First-principles data

| compound | symmetry | case | method | remark | result | experiment |
|---|---|---|---|---|---|---|
| CdSnSSe | Pmm2, no. 25 | under 2 GPa | rVV10 | - | calculated band gap 0.00 eV | - |
| BiSF | P6_3mc, no. 186 | at the lattice parameters of BiSeF | PET-MAD-S 1.6+D3(BJ) (machine-learned potential) | - | Voigt–Reuss–Hill shear modulus 11.42 GPa; Hill-averaged Young's modulus 28.39 GPa; elastic modulus C11 89.89 GPa; elastic modulus C12 29.31 GPa; elastic modulus C13 12.99 GPa; elastic modulus C33 5.47 GPa | - |
| Pb2SnO4 | I4/mmm, no. 139 | under 3 GPa | r2SCAN | doubtful: two programs disagree under PBEsol | strong optical absorption onset E_onset at 10 μm⁻¹ 3.248 eV | - |
| Bi2SbAsS6Se2 | P1, no. 1 | at the lattice parameters of In2SbAsS6Se2 | PBEsol | - | calculated E_g (direct) 1.125 eV | - |
| NpNi2Si2 | I4/mmm | - | HSE06 | - | electronic density of states near the Fermi level (within about 0.4 eV) 0.579 states/eV per atom; near-E_F spin polarization -13.69 % | - |
| BeMgHgSe3 | Cm, no. 8 | - | TM | doubtful: it includes the strain energy of another functional's geometry | E_form -0.68 eV atom⁻¹ | - |
| TiWCo6 | Fm-3m, no. 225 | - | PET-OMat-S (machine-learned potential) | - | compression modulus 212 GPa | - |
| Pt5Ni4Ag | P4/mmm | - | PET-OMat-S (machine-learned potential) | - | compression modulus 194 GPa | - |
| Ba4Pt2AuZn | P-6m2, no. 187 | - | HSE06 | - | calculated band gap 0.00 eV | - |
| NbMoN2 | R-3m | - | WC | - | electronic density of states near the Fermi level (within about 0.2 eV) 0.681 states/eV per atom; mean magnitude of the group velocity on the Fermi surface 5.230 10⁵ m/s | - |
| C2I4O2Pt2 | C2/c, no. 15 | under 6 GPa | r²SCAN+D3(BJ) | - | average electron effective mass 0.77 m_0 | - |
| Hf3Zr3FeSb2 | P-62m, no. 189 | - | r²SCAN+rVV10 | - | E_form -0.54 eV atom⁻¹ | - |
| Mg3Nb2O8 | C2/m, no. 12 | - | HSE06 | - | calculated E_g (direct) 6.215 eV | - |
| ordered MoAs0.5P0.5 | Pmm2, no. 25 | - | OFR2 | - | volume 15.2 Å^3/atom | - |
| In8Se3 | R-3m, no. 166 | at the lattice parameters of Bi8Se3 | r²SCAN+rVV10 | - | nearest-neighbor distance averaged over all atoms 3.013 Å; mean distance between the In site and its first-shell neighbors 3.202 Å | - |
| LaYAl2O6 | Imm2, no. 44 | under 6 GPa | HSE06@PBE | - | calculated band gap 5.99 eV | - |
| La3ScBiSb3 | Amm2, no. 38 | - | r2SCAN | - | volume 33.3 Å^3/atom | - |
| ordered Mg0.2Cd0.4Zn0.4O | P1, no. 1 | (001) biaxial strain, ε_∥ = -3%, ε_⊥ = 0 | r2SCAN | doubtful: two programs disagree under PBEsol | strain energy 22.39 meV per atom | - |
| TaMoCo5Pt | C2, no. 5 | - | PBEsol | - | volume 12.0 Å^3/atom | - |
| Ge5Se6 | R-3m, no. 166 | - | LDA | - | electronic density of states near the Fermi level (within about 0.4 eV) 0.460 states/eV per atom | - |
| NaSrRhF6 | P312 | - | TASK | - | calculated E_g (direct) 2.873 eV | - |
| SrMg6Al2 | P4/mmm, no. 123 | (001)-plane biaxial strain: +0.75% | PET-OMAD-S (machine-learned potential) | - | volume 24.0 Å^3/atom | - |
| SrO | Pm-3m, no. 221 | - | r2SCAN | - | volume 15.0 Å^3/atom | SrO (Fm-3m): volume = 17.01 Å³/atom (diffraction) |
| Ti5ZnSn2 | I4/mmm, no. 139 | - | PBEsol+DMFT | - | largest long-lived d-shell local moment in the paramagnetic state 0.261 μB; largest unscreened (instantaneous) d-shell local moment 1.708 μB; effective mass enhancement 1.257 | - |